First-principles data

[optB88-vdW] PbZnTe2 (R3m, no. 160), +2% biaxial strain in the (0001) plane, other dimensions held: reciprocal of the direction-averaged inverse hole effective mass = 0.459 m_0
[PBEsol] Pt7Pd (Fm-3m, no. 225), +2.25% biaxial strain in the (001) plane, other dimensions held: mean density of states in a window of roughly ±0.2 eV centred on E_F = 1.964 states/eV per atom, E_strain = 26.38 meV per atom, average of the two in-plane principal stresses (tension taken as positive) = 11.63 GPa
[PBEsol] MnNi2Co (I4/mmm): mean density of states in a window of roughly ±0.2 eV centred on E_F = 1.373 states/eV per atom, average v_F = 1.983 10⁵ m/s, spin polarization near the Fermi level = 30.39 %, arithmetic mean of the Voigt and Reuss shear moduli = 106.2 GPa, Hill-averaged Young's modulus = 270.7 GPa, C11 = 256.0 GPa
[PBEsol] LiVNO (Pmmn, no. 59): lowest Γ-point phonon frequency excluding acoustic modes (imaginary reported as negative) = 201.2 cm⁻¹
[r2SCAN50] KInBiH (P3m1, no. 156) (remark: doubtful): calculated minimum vertical band gap = 2.574 eV
[LDA+SOC] Mn2CoInN (P4/mmm, no. 123), -2% biaxial strain in the (001) plane: mean density of states in a window of roughly ±0.2 eV centred on E_F = 0.941 states/eV per atom, highest spin moment of any atom = 1.318 Bohr magnetons, magnitude of the largest atomic orbital magnetic moment = 0.009 Bohr magnetons
[r2SCAN] LuCo3CuC (P6/mmm, no. 191), +0.8% uniaxial strain along [0001]: mean ε_trans = -0.206 %
[PET-OMat-S (machine-learned potential)] TaPd (P4/nmm, no. 129), +1% uniaxial strain along [100]: E_strain = 0.141 meV per atom, stress along the uniaxial loading direction (positive for tension) = 0.248 GPa
[SCAN] Mn3Sn2S2 (R-3m, no. 166) (remark: doubtful: it relaxed to a cell whose proportions differ from the given one's by over 8%): highest spin moment of any atom = 3.482 Bohr magnetons
[rev-vdW-DF2] W2Mo2SSe7 (P3m1), +0.5% biaxial strain in the (0001) plane: reciprocal of the direction-averaged inverse hole effective mass = 1.144 m_0, E_strain = 0.645 meV per atom, average of the two in-plane principal stresses (tension taken as positive) = 1.117 GPa
[PET-OMat-S (machine-learned potential)] NaCuBrI (P3m1, no. 156) (remark: without LO-TO splitting): highest optical phonon frequency at Γ = 178 cm⁻¹
[PBEsol] La6Sn3N2 (I4/mmm, no. 139): volume per atom = 28.7 A^3/atom
[MS2] HfGe (Immm, no. 71): calculated band gap E_g = 0.00 eV; vs experimental value: HfGe (Pnma): band gap 0 eV (metallic, no gap)
[PBEsol] In3AlP2As2 (P3m1, no. 156): volume per atom = 25.4 A^3/atom
[MACE-MPA-0 (machine-learned potential)] Sr2CuGe (R3m, no. 160): volume per atom = 33.1 A^3/atom
[r2SCAN] FeB-type manganese monoboride: volume per atom = 8.3 A^3/atom; vs experimental value: volume 8.58 Å³/atom (diffraction)